Computed values

Pb2Pt [#164], lattice fixed to that of PtSb2 by PBE+D3(BJ) (remark: without LO-TO splitting) → top zone-centre optical mode 136 cm-1
GeO2Zn [#156] by MACE-MPA-0 (machine-learned potential) (remark: without LO-TO splitting) → top zone-centre optical mode 508 cm-1
hexagonal CdS by r2SCAN meta-GGA (remark: without LO-TO splitting) → top zone-centre optical mode 295 cm-1; vs experiment: CdS (F-43m): highest zone-centre phonon 246 cm⁻¹ (film, 4.1 nm, 100 K, in situ resonant Raman)
hexagonal close-packed Mg, uniaxial strain ε = +1.5% along [11-20] by EAM (force field) (remark: without LO-TO splitting) → top zone-centre optical mode 322 cm-1; vs experiment: unstrained Mg (hcp, P63/mmc): highest zone-centre phonon 7.23 THz (290 K, Γ3+ mode, from force-constant fit to measured phonon data)
ScInN2 [P-6m2], +3.6% uniaxial strain along [0001], other dimensions held by GGA-PBEsol (remark: without LO-TO splitting) → top zone-centre optical mode 534 cm-1
tungstenite (S2W) [#194], under biaxial strain of +3% in the (0001) plane by optB88-vdW (remark: without LO-TO splitting) → top zone-centre optical mode 408 cm-1; vs experiment: unstrained S2W (P63/mmc): highest zone-centre phonon 438.3 cm⁻¹ (powder, 300 K, infrared reflectance)
CdSiO3 [R32] by GGA-PBEsol (remark: without LO-TO splitting) → top zone-centre optical mode 823 cm-1
InAlAsP [Pmn21] by PET-OMat-S (machine-learned potential) (remark: without LO-TO splitting) → top zone-centre optical mode 406 cm-1
FePd [#123], lattice fixed to that of NiFe by EAM (force field) (remark: without LO-TO splitting) → top zone-centre optical mode 343 cm-1
rock-salt TiN [Fm-3m], +1% uniaxial strain along [001], other dimensions held by PET-OMat-S (machine-learned potential) (remark: without LO-TO splitting) → top zone-centre optical mode 484 cm-1
Ba2FeI6 [#225] by SevenNet-l3i5 (machine-learned potential) (remark: without LO-TO splitting) → top zone-centre optical mode 119 cm-1
Ge2SSe, free-standing 2D crystal by WC (remark: without LO-TO splitting) → top zone-centre optical mode 307 cm-1
hcp Au [#194] by PET-OMat-S (machine-learned potential) (remark: without LO-TO splitting) → top zone-centre optical mode 135 cm-1
FeRu [#123], uniaxial strain ε = +1% along [100] by SevenNet-l3i5 (machine-learned potential) (remark: without LO-TO splitting) → top zone-centre optical mode 296 cm-1
AuSeSnTe [#160] by PET-OMat-S (machine-learned potential) (remark: without LO-TO splitting) → top zone-centre optical mode 133 cm-1
BaFH [#216] by LAK (remark: without LO-TO splitting) → top zone-centre optical mode 758 cm-1